DFT results

## Sc2PSe in Pmmn, no. 59, (001) in-plane biaxial strain of -0.75%
PET-OMat-S (machine-learned potential) results
volume: 19.5 Å³ per atom

## Zn4SeSTe2 in Aem2, no. 39
DFT-PBEsol results
volume: 24.1 Å³ per atom

## intermetallic Ta3Cr2 in I4/mmm, no. 139
PET-OMat-S (machine-learned potential) results
volume: 15.5 Å³ per atom

## intermetallic MoCo2Cu in I4/mmm, no. 139
MACE-MPA-0 (machine-learned potential) results
volume: 11.9 Å³ per atom

## HfPd9Ga2 in P4/mmm
DFT-r2SCAN results
volume: 15.1 Å³ per atom

## Ga2Al6N6AsP in Cm, no. 8, uniaxially strained by +1% along [100]
SOGGA results
volume: 12.9 Å³ per atom

## BaH4O2Br2 in C2/m, no. 12
DFT-PBEsol results
volume: 23.4 Å³ per atom

## intermetallic RhAg2Cu2Al5 in Cm, no. 8
DFT-HSE06 results
volume: 15.5 Å³ per atom

## LuNi6Se8 in Fm-3m
DFT-r2SCAN results
volume: 23.9 Å³ per atom

## intermetallic Ti5TaCo6 in Cmmm, no. 65
PET-OMat-S (machine-learned potential) results
volume: 13.5 Å³ per atom

## Y2Zn17 in R-3m
MACE-MPA-0 (machine-learned potential) results
volume: 16.0 Å³ per atom
experiment: volume = 16.07 Å³/atom (diffraction)

## KCO2H in Cmcm, no. 63, (100) in-plane biaxial strain of +1%
DFT-r2SCAN results
volume: 13.8 Å³ per atom

## intermetallic Ba2Li6In in P-3m1, no. 164, uniaxially strained by -1.5% along [0001]
DFT (LDA) results
volume: 26.2 Å³ per atom

## NiCo3Ge3Si in R3, no. 146, (10-10) in-plane biaxial strain of -1.6%
PET-MAD-S 1.6 (machine-learned potential) results
volume: 11.5 Å³ per atom

## iron gallium oxide (FeGaO4) in I4_1md, no. 109, (001) in-plane biaxial strain of -1.6%
DFT-PBEsol results
volume: 9.2 Å³ per atom

## Zn2Cd2SSeTe2 in Amm2, -1.6% biaxial strain in the (001) plane
Stillinger-Weber (force field) results
volume: 26.8 Å³ per atom

## MgC2 (magnesium acetylide) in P4_2/mnm, no. 136, (100) in-plane biaxial strain of -1.5%
DFT-r2SCAN results
volume: 12.5 Å³ per atom

## Pb2FeTaO6 (lead iron tantalate) in P4/mmm, no. 123, (110) in-plane biaxial strain of -3.6%
MS2 results
remark: not the ground state; doubtful: the run may have ended in a false, metastable or unconverged electronic or spin state
volume: 11.7 Å³ per atom

## RuAl3 in P63/mmc
OFR2 results
volume: 15.1 Å³ per atom

## XeBr2 (xenon dibromide) in I4/mmm, no. 139
HSE06+D3 results
volume: 54.1 Å³ per atom

## Ti2Pd2GeSi in Pmc2_1, no. 26
PET-OMat-S (machine-learned potential) results
volume: 15.4 Å³ per atom

## potassium barium platinum oxide (K2BaPtO4) in I-4m2, no. 119, (001) in-plane biaxial strain of -1%
SevenNet-0 (machine-learned potential) results
volume: 18.5 Å³ per atom

## C18H14O2S2 in P-1, no. 2, at p = 4 GPa
PET-MAD-S 1.6+D3(BJ) (machine-learned potential) results
volume: 8.5 Å³ per atom
experiment: C18H14O2S2 (P-1) at ambient pressure: volume = 10.94 Å³/atom (293 K, diffraction)

## intermetallic MgIrSn2 in Cmcm, no. 63
DFT-PBEsol results
volume: 20.2 Å³ per atom